Q: What does DFT-r2SCAN give for Al3C [P1]?
A: The magnetization M is 0.00 μB/atom.

Q: What does revTPSS give for Mn3Be [Pm-3n]?
A: The magnetization M is 0.00 μB/atom.

Experiment gives Co2FeGa (Fm-3m) a saturation moment per atom of 1.292 μB.
Q: What does DFT-r2SCAN give for L21 Co2FeGa?
A: The magnetization M is 1.29 μB/atom.

Q: What does DFT-r2SCAN give for Al6Ge [C222]?
A: The magnetization M is 0.00 μB/atom.

Q: What does r2SCAN+U give for Ca4NiO5 [R-3m] (remark: the magnetic order is undecided)?
A: The magnetization M is 0.20 μB/atom.

Q: What does DFT-r2SCAN give for Ga2O5Ru [P-1]?
A: The magnetization M is 0.00 μB/atom.

Task: estimate the DFT-HSE06 result for AlInO3 [P6_3/mmc].
Answer: magnetization M 0.00 μB/atom

Q: What does DFT-r2SCAN give for ordered W0.5Mo1.5N3 [R3] (remark: the magnetic order is undecided)?
A: The magnetization M is 0.00 μB/atom.